Compound	Symmetry	Method	Remark	Result	measured
CuMn2NaAs2	#59	a test of r²SCAN's magnetic order (no splitting calculated)	-	average altermagnetic splitting ⟨ΔE⟩ from HSE06 0.000 eV	-
NiCoSi	#189	DFT-PBE	-	ΔH_f -0.41 eV per atom	-
ordered W1.5Mo1.5C2	#187	DFT-r2SCAN	-	magnetic moment 0.00 μ_B/atom	-
In5NaSe5S3	#160	r²SCAN+rVV10	-	magnetic moment 0.00 μ_B/atom	-
SnMnCs2Cl6	#225	DFT-HSE06	-	band gap narrowing due to parallel spin alignment (HSE06) 0.57 eV; HSE06 band gap in the ferromagnetic state 2.86 eV	-
PtPdNi	#186	DFT-PBE	-	magnetic moment 0.51 μ_B/atom	-
PbPt2Gd	#194	DFT-r2SCAN	the magnetic order is undecided	max. atomic moment 7.07 Bohr magnetons; volume magnetization μ_0M 0.98 T; magnitude of the spin polarisation P at the Fermi energy 5 %; E(lowest non-FM order) − E(FM) 1 meV per magnetic atom	-
AlBaH5	#33	DFT-r2SCAN	-	D_calc 3.43 g/cm^3; formation energy with respect to competing phases -42 meV per atom; atomisation energy per atom 2.92 eV per atom	-
Li2NaAs	#186	r²SCAN+rVV10	-	D_calc 2.47 g/cm^3; formation energy with respect to competing phases 32 meV per atom; atomisation energy per atom 2.55 eV per atom	-
BiNdBa2O6	#12	DFT-PBE	-	atomic volume 17.1 Å³ per atom	-
Mn2NF	#8	DFT-r2SCAN	-	atomic volume 12.3 Å³ per atom	-
BiSrO2I	#11	DD-r²SCANH with spin-orbit coupling	-	E_g^dir − E_g (DD-r2SCANH) 0.47 eV	-
K13Fe4O17	P-1	r²SCAN+U	-	ΔH_f -1.45 eV per atom	-
BeSiO3	#91	DFT-r2SCAN	-	D_calc 2.42 g/cm^3; formation energy with respect to competing phases 122 meV per atom; atomisation energy per atom 6.29 eV per atom	-
Zn2P2S6	R-3	DFT-r2SCAN	-	theoretical electronic band gap 2.52 eV	Zn2P2S6 (C2/m): band gap = 3.4 eV
Mn2O2F	Imma	DFT-r2SCAN	-	max. atomic moment 3.95 Bohr magnetons; volume magnetization μ_0M 0.16 T; magnitude of the spin polarisation P at the Fermi energy 22 %; E(lowest non-FM order) − E(FM) -44 meV per magnetic atom	-